First-principles data

Task: estimate the r2SCAN+D3(BJ) result for Pt4S3Se5 (space group P3m1, No. 156).
Answer: volume 20 Å³/atom

Q: What does optB88-vdW give for Cu2ZnPbS2Se2 (space group Fmm2) (remark: without LO-TO splitting)?
A: The highest zone-center phonon is 276 cm-1.

Q: What does PET-OMAD-S+D3(BJ) (machine-learned potential) give for H (space group Pa-3) (at 1 GPa) (remark: without LO-TO splitting)?
A: The highest zone-center phonon is 4143 cm-1.
Experiment gives H2 (P63/mmc) at ambient pressure a highest zone-centre phonon of 4150 cm⁻¹ (coherent Raman spectroscopy of the Q1(0) vibron).

Q: What does r2SCAN+D4 give for bismuthinite (bismuth sulfide) (remark: doubtful: it includes the strain energy of another functional's geometry)?
A: The formation energy is -0.5 eV/atom.
Measurements on Bi2S3 (Pnma) find a formation enthalpy of -143.1 kJ/mol (bismuthinite).

Q: What does mBJ give for Sb4Se3 (space group Pnma, No. 62)?
A: The theoretical band gap is 1.5 eV.

Q: What does DD-r2SCANH+SOC give for SrZrAs2O8 (space group C2/m, No. 12)?
A: The theoretical band gap is 7.3 eV.

Q: What does GW (G0W0 from HSE06) give for CsSrTlCl6 (space group P312, No. 149)?
A: The theoretical band gap is 5.5 eV.

Q: What does r2SCAN give for Sc2YAl2N5 (space group R3m, No. 160)?
A: The density is 4.671 g/cm³, the mean distance to the nearest neighbour is 2.186 Å, the lattice constant a is 3.123 Å, the lattice constant c is 38.22 Å and the mean distance from the Y site to its 6 nearest neighbours is 2.336 Å.

Q: What does PET-OMat-S (machine-learned potential) give for Cu4MnSe4 (space group I-42m, No. 121) (pressurized to 8 GPa)?
A: The volume is 18 Å³/atom.

Task: estimate the r2SCAN result for perovskite lanthanum yttrium oxide.
Answer: longest distance from Y to its first shell of neighbours 2.293 Å

Q: What does PBEsol give for Sc2NiZnSi2 (space group Pmm2) (remark: doubtful: it relaxed to a cell whose proportions differ from the given one's by over 8%; without LO-TO splitting)?
A: The highest zone-center phonon is 388 cm-1.

Task: estimate the r2SCAN result for MnPd2PtO6 (space group Cmmm, No. 65).
Answer: density of states within about 0.4 eV of the Fermi level 0.367 states/eV per atom, spin polarisation near the Fermi level 3.36 %, highest zone-centre vibration of the computed cell 710.9 cm⁻¹ and largest spin moment on one atom 4.144 μB